SevenNet-0 (machine-learned potential) run on tetragonal ZrO2 finished: volume per atom = 12 A^3/atom; vs measured: volume 11.16 Å³/atom (diffraction)
SevenNet-l3i5 (machine-learned potential) run on zinc-blende GaP (space group F-43m), neutral P vacancy, 32-atom cell, Ga-rich finished: formation enthalpy = 1.8 eV
PET-OMat-S+D3(BJ) (machine-learned potential) run on Zr2N2ClBr (space group R3m) finished: volume per atom = 18 A^3/atom
r2SCAN run on Li2HfWO6 (space group R3), Nb substituting for Hf, 1 in 4 (remark: doubtful) finished: total magnetic moment per cell = 0.333 μ_B, maximum atom-resolved spin moment = 0.078 μ_B
PBEsol run on AuAgSb (space group P4/nmm) finished: lattice parameter along the a axis = 4.365 angstrom, lattice constant c = 6.498 angstrom
r2SCAN run on Al4SbAs3 (space group P-43m) finished: m_h* (harmonic average over directions) = 0.238 m_0, modulus of rigidity (Hill average) = 41.21 GPa, E_Hill = 103.3 GPa, highest zone-center phonon frequency of the computed cell = 393.4 1/cm, enthalpy of mixing ΔH_mix from the F-43m end members AlAs and AlSb = 32.54 meV/atom
PBEsol run on InGa3Al2As6 (space group Pm) finished: volume per atom = 24 A^3/atom
LDA run on WTa, (100) surface slab, about 10 Å thick, with titanium in place of the outermost tantalum finished: WF = 4.0 eV
PBEsol run on In3Al5P3As2Sb3 (space group Pm) finished: volume per atom = 26 A^3/atom
rev-vdW-DF2 run on graphite (C) (space group P63/mmc), sheet, 4 layers finished: cleavage energy = 0.4 J m⁻²
HSE06@PBE run on Ga2In4TeSe5 (space group Cm) finished: computed VBM–CBM gap = 0.9 eV
PBE run on Ta4N5 (space group I4/m), (001) facet, d_slab = 6.4 Å finished: WF = 2.8 eV